DFT results

Li2CaGeSe2S2 (Fmm2)
functional: GW (G0W0@PBEsol)
calculated band gap: 3.04 eV

Ti (Fm-3m)
functional: DFT (r2SCAN)
volume: 17.3 Å³ per atom
measured: Ti (P63/mmc): volume 17.64 Å³/atom (diffraction)